Calculated properties

Q: What does PBEsol give for half-Heusler ZrNiSn (F-43m) ((001) biaxial strain, ε = +2%)?
A: The volume is 19.2 Å³ per atom.
Measurements on unstrained ZrNiSn (F-43m) find a volume of 18.91 Å³/atom (diffraction).

Q: What does RPBE give for Cd3HgSTe3 (Pm) (+0.5% biaxial strain in the (100) plane)?
A: The volume is 34.6 Å³ per atom.

Task: estimate the PBEsol result for OsSb2 (Pnnm).
Answer: density 11.28 g/cm³, mean distance to the nearest neighbour 2.622 Å, lattice constant a 5.955 Å, lattice constant b 6.689 Å, lattice constant c 3.206 Å and mean distance from the Os site to its 6 nearest neighbours 2.648 Å
Experiment gives it a density of 11.45 g/cm³ (loellingite) and a = 5.941, b = 6.687, c = 3.211 Å (diffraction, on the paper's own axes).

Task: estimate the revPBE result for Al2SiO5 (Cmcm) (remark: doubtful: it includes the strain energy of another functional's geometry).
Answer: energy relative to the P-1 structure 96.89 meV/atom

Q: What does revTPSS give for CdSnO3 (R3m) (remark: doubtful: it includes the strain energy of another functional's geometry)?
A: The formation energy is -1.28 eV per atom.

Q: What does PET-MAD-S 1.6 (machine-learned potential) give for Al2AsPO8 (I-4) (+1.2% biaxial strain in the (001) plane)?
A: The energy relative to the unstrained cell is 0.452 meV/atom and the mean in-plane stress, positive in tension is 0.427 GPa.

Q: What does PET-OMat-S (machine-learned potential) give for CoNiGeSi (P21/m)?
A: The lowest optical phonon at the zone centre (negative if imaginary) is 117.6 cm⁻¹.

Q: What does r²SCAN give for Al8N5P3 (P3m1)?
A: The formation energy is -1.01 eV per atom.

Q: What does PBEsol give for orthorhombic tridymite (SiO2) (C2221)?
A: The formation energy is -2.88 eV per atom.
Measurements on SiO2 (alpha, P3121) find a formation enthalpy of -910.94 kJ/mol (298 K).

Q: What does PBE give for GeSiO3 (Amm2)?
A: The density is 4.055 g/cm³, the mean distance to the nearest neighbour is 1.766 Å, the lattice constant a is 3.009 Å, the lattice constant b is 5.839 Å, the lattice constant c is 6.932 Å and the mean distance from the Si site to its 6 nearest neighbours is 2.123 Å.

Q: What does PBEsol give for zinc-blende AlAs (+0.75% strain applied along the [111] axis)?
A: The volume is 23.0 Å³ per atom.
When unstrained AlAs (F-43m) is measured, the volume is 22.67 Å³/atom (diffraction).

Task: estimate the r²SCAN result for ordered Sn0.5Si0.5O2 (P21) (+3.6% strain applied along the [100] axis).
Answer: mean electron effective mass 0.54 electron masses

Q: What does SevenNet-l3i5 (machine-learned potential) give for ZnTe (F-43m)?
A: The energy relative to the wurtzite structure is -10.61 meV/atom.

Task: estimate the PBEsol result for BiAsSe4 (I41/a).
Answer: formation energy 0.03 eV per atom

Task: estimate the PBEsol result for bcc Rb (+3% strain applied along the [001] axis).
Answer: volume 84.8 Å³ per atom
Experimentally, unstrained Rb (Im-3m) has a volume of 88.70 Å³/atom (90 K, diffraction).

Q: What does HSE06@PBE give for YInGa2O6 (R32)?
A: The calculated band gap is 3.54 eV.